{"compound": "GeSi2N4(010) surface", "space_group": "P2_1/m, #11", "system": "5.9 Å thick film", "method": "PBE+D3(BJ)", "computed band gap [eV]": 1.69}
{"compound": "Zn2InAlGa2O8", "space_group": "Cm", "method": "DFT-PBE", "computed band gap [eV]": 1.47}
{"compound": "K2MgMnF6", "space_group": "C2/m", "system": "(110) surface, 12.4 Å film", "method": "HSE03", "computed band gap [eV]": 4.33}
{"compound": "BN", "space_group": "P-6m2", "method": "SCAN", "computed band gap [eV]": 4.81, "expt.": "optical gap 6.04 eV (deep-UV cryogenic micro-photoluminescence of the exciton)"}
{"compound": "zinc-blende HfC(110) surface", "system": "5.3 Å thick film", "method": "DFT-r2SCAN", "computed band gap [eV]": 0.00}
{"compound": "SiGeCO6", "space_group": "P2, #3", "method": "HSE06@PBE", "computed band gap [eV]": 6.17}
{"compound": "MoSeTe", "space_group": "P3m1, #156", "method": "rev-vdW-DF2", "computed band gap [eV]": 0.15}
{"compound": "WSSe", "space_group": "R3m, #160", "system": "sheet, thickness 1 layer", "method": "GLLB-SC", "computed band gap [eV]": 2.44, "expt.": "WSSe (R3m): optical gap 1.77 eV (film, 1 layer, 295 K, micro-photoluminescence peak)"}
{"compound": "2H-BaMnO3(11-20) surface", "space_group": "P6_3/mmc, #194", "system": "8.6 Å thick film", "method": "DFT-PBEsol", "remark": "not the ground state", "computed band gap [eV]": 0.00}
{"compound": "HfSSe", "space_group": "P21/m", "method": "HSE06@PBE", "computed band gap [eV]": 1.53}
{"compound": "monoclinic AlGaO3", "space_group": "C2/m", "method": "LDA (VWN)", "computed band gap [eV]": 3.14, "expt.": "AlGaO3 (alloy, R-3c): band gap 6.45 eV (film, XPS energy-loss onset)"}
{"compound": "AlBiO3", "space_group": "R-3, #148", "method": "HSE03", "computed band gap [eV]": 3.90}